{"compound": "monoclinic Sc2InAlN4", "space_group": "P2/m", "method": "PBEsol", "density [g/cm³]": 5.489, "mean distance to the nearest neighbour [Å]": 2.178, "lattice constant a [Å]": 5.351, "lattice constant b [Å]": 3.158, "lattice constant c [Å]": 5.469, "β of the conventional cell [°]": 109.6}
{"compound": "hexagonal AgLiO", "space_group": "P6_3/mmc", "method": "LDA", "density [g/cm³]": 6.901, "mean distance to the nearest neighbour [Å]": 2.067, "lattice constant a [Å]": 3.126, "lattice constant c [Å]": 7.437, "mean distance from the Ag site to its 12 nearest neighbours [Å]": 2.591}
{"compound": "TaAlN", "space_group": "P4/nmm", "method": "PBEsol", "density [g/cm³]": 9.463, "mean distance to the nearest neighbour [Å]": 2.297, "lattice constant a [Å]": 2.931, "lattice constant c [Å]": 9.065, "mean distance from the Al site to its first shell of neighbours [Å]": 2.616}
{"compound": "tetragonal Li4Fe4As3Bi", "space_group": "P4mm", "system": "spins alternating (100) planes", "method": "PBEsol", "density [g/cm³]": 6.207, "mean distance to the nearest neighbour [Å]": 2.500}
{"compound": "rhombohedral Cs2HfBr3I3", "space_group": "R3m", "method": "r2SCAN", "density [g/cm³]": 4.702, "mean distance to the nearest neighbour [Å]": 3.002, "lattice constant a [Å]": 8.149, "lattice constant c [Å]": 19.62, "mean distance from the Hf site to its 6 nearest neighbours [Å]": 2.730}
{"compound": "Sr3Hf2SnO9", "space_group": "P-3m1", "method": "PBEsol", "density [g/cm³]": 7.173, "mean distance to the nearest neighbour [Å]": 2.210, "lattice constant a [Å]": 5.775, "lattice constant c [Å]": 7.073, "mean distance from the Sr site to its 3 nearest neighbours [Å]": 2.886}
{"compound": "elpasolite Cs2NaBiF6", "observed": "a = 9.19 Å (diffraction)", "method": "PBEsol", "density [g/cm³]": 5.313, "mean distance to the nearest neighbour [Å]": 2.460, "lattice constant a [Å]": 9.145, "mean distance from the Na site to its 6 nearest neighbours [Å]": 2.313}
{"compound": "PbSiGe2", "space_group": "P-4m2", "method": "r2SCAN", "density [g/cm³]": 6.068, "mean distance to the nearest neighbour [Å]": 2.527, "lattice constant a [Å]": 4.158, "lattice constant c [Å]": 24.10, "mean distance from the Pb site to its 4 nearest neighbours [Å]": 2.684}
{"compound": "KScTi2O6", "space_group": "Amm2", "method": "PBE", "density [g/cm³]": 3.731, "mean distance to the nearest neighbour [Å]": 1.962, "lattice constant a [Å]": 7.667, "lattice constant b [Å]": 5.490, "lattice constant c [Å]": 5.832, "mean distance from the Sc site to its 12 nearest neighbours [Å]": 2.697}
{"compound": "rhombohedral VWC2", "space_group": "R-3m", "method": "PBEsol", "density [g/cm³]": 11.25, "mean distance to the nearest neighbour [Å]": 2.107, "lattice constant a [Å]": 3.005, "lattice constant c [Å]": 14.66, "mean distance from the V site to its 6 nearest neighbours [Å]": 2.091}
{"compound": "SiFe2Al", "space_group": "Fm-3m", "method": "PBEsol", "density [g/cm³]": 6.483, "mean distance to the nearest neighbour [Å]": 2.403, "lattice constant a [Å]": 5.549, "mean distance from the Si site to its 8 nearest neighbours [Å]": 2.403}
{"compound": "Co7AuIn4", "space_group": "P2/m", "method": "r2SCAN", "density [g/cm³]": 10.29, "mean distance to the nearest neighbour [Å]": 2.584, "lattice constant a [Å]": 5.347, "lattice constant b [Å]": 4.298, "lattice constant c [Å]": 7.508, "β of the conventional cell [°]": 90.76}